First-principles data

## orthorhombic MgHg2Zn2S5 (C2221)
GGA-PBEsol results
calculated E_gap: 0.75 eV

## C12H11Cl3CoN6 (P-1)
RS-DDH results
calculated E_gap: 5.01 eV

## tetragonal Y2RuZnC (P4/mmm), under biaxial strain of -2% in the (100) plane
optPBE-vdW results
calculated E_gap: 0.00 eV

## trigonal CsLaCdCl6 (P312)
HSE results
calculated E_gap: 5.55 eV

## tetradymite-type Sb2SeTe2 (R-3m)
HISS+SOC results
remark: doubtful: so small a gap may close between the k-points
calculated E_gap: 0.03 eV
experimental value: band gap 0.34 eV (296 K, optical transmission)

## orthorhombic CrCu3 (Pmmn), biaxially strained by +2% in the (001) plane, cell otherwise fixed
r²SCAN results
calculated E_gap: 0.00 eV

## monoclinic In8Sn3 (C2/m)
GGA-PBEsol results
calculated E_gap: 0.00 eV

## tetragonal K2SeCl2Br4 (I4/m)
HSE results
calculated E_gap: 2.81 eV

## Mo2O2ICl7 (P1), +1.5% biaxial strain in the (100) plane
vdW-DF2 results
calculated E_gap: 0.58 eV

## Al2S2Se (I41md)
GGA-PBEsol results
calculated E_gap: 2.71 eV

## hexagonal Fe6GaGe2 (P-62m)
DFT-LDA results
calculated E_gap: 0.00 eV

## monoclinic HfGa2F8 (C2/m)
HSE results
calculated E_gap: 5.50 eV

## V2NbB4 (Immm), on the lattice of Zr2NbB4
r²SCAN results
calculated E_gap: 0.00 eV

## 2H delafossite silver aluminum oxide, shear strain of +6.75% between the [0001] and [11-20] directions
r2SCAN0 results
remark: doubtful: the k-points may have missed a band edge, or a crossing of bands
calculated E_gap: 3.94 eV
experimental value: unstrained AgAlO2 (orthorhombic β, Pna21): band gap 2.95 eV

## CsK2MnSe4 (I-42m), spins parallel
HSE results
calculated E_gap: 1.52 eV

## monoclinic GaSeBr7 (Pc)
evGW0@r2SCAN results
calculated E_gap: 4.25 eV

## rhombohedral Al5PSb4 (R3m), under biaxial strain of +1.5% in the (0001) plane
DFT-LDA results
calculated E_gap: 0.26 eV

## hexagonal W2Mo3N5 (P-6m2)
PBEsol+DMFT results
calculated E_gap: 0.00 eV

## NbMo2S3Se3 (P3m1)
MN12-SX results
calculated E_gap: 0.00 eV

## orthorhombic Lu2CuN3 (Immm)
BEEF-vdW results
calculated E_gap: 0.00 eV

## tetragonal LaZrPd6 (P4/mmm)
HSE results
calculated E_gap: 0.00 eV

## tetragonal Ru3CoNiAl5 (P4mm), at 12 gigapascals
TM results
calculated E_gap: 0.00 eV

## orthorhombic W2MoGe2Si4 (Fmm2), shear strain of +1.5% between the [001] and [100] directions
DFT-LDA results
calculated E_gap: 0.00 eV

## tetragonal TaSbRh6 (P4/mmm), -2.4% uniaxial deformation along [110]
HSE results
calculated E_gap: 0.00 eV